Simulation summary

According to PBE, cubic ordered Cs0.75K0.25Cl (space group Im-3m) has an average volume per atom of 35 A^3/atom.

According to r²SCAN, tetragonal HfTaB2 (space group P4/mmm) has an average volume per atom of 13 A^3/atom.

At the MACE-MPA-0 (machine-learned potential) level, trigonal Mg3CdZn2O6 (space group P3m1) shows an average volume per atom of 10 A^3/atom.

According to PBEsol, HfZrTiN3 (space group Imm2) has an average volume per atom of 11 A^3/atom.

According to MACE-MPA-0 (machine-learned potential), RbAu (space group Pm-3m) has an average volume per atom of 36 A^3/atom. When RbAu (Pm-3m) is measured, the volume is 34.64 Å³/atom (diffraction).

According to PBEsol, orthorhombic Ta3N5 (tantalum(V) nitride) (space group Cmcm) has an average volume per atom of 13 A^3/atom. Experiment gives it a volume of 12.82 Å³/atom (diffraction).

At the PET-OMat-S (machine-learned potential) level, trigonal ScIn2Al3N6 (space group P31m) shows an average volume per atom of 13 A^3/atom.

According to PBE, GaInAsSb (space group R3m) has an average volume per atom of 30 A^3/atom.

According to PBEsol, orthorhombic BaGeO3 (barium germanate) (space group P212121) has an average volume per atom of 17 A^3/atom.

According to PBEsol, tetragonal ordered Ba3Sn0.5Si0.5O5 (space group I-42m) has an average volume per atom of 17 A^3/atom.

According to r2SCAN+D3(BJ), orthorhombic ordered BeZn0.5Cd0.5Se1.5Te0.5 (space group Pmm2) has an average volume per atom of 22 A^3/atom.

According to PBE, vacancy-ordered double perovskite rubidium hexachloroplatinate (space group Fm-3m) has an average volume per atom of 30 A^3/atom. As measured, it has a volume of 26.81 Å³/atom (diffraction).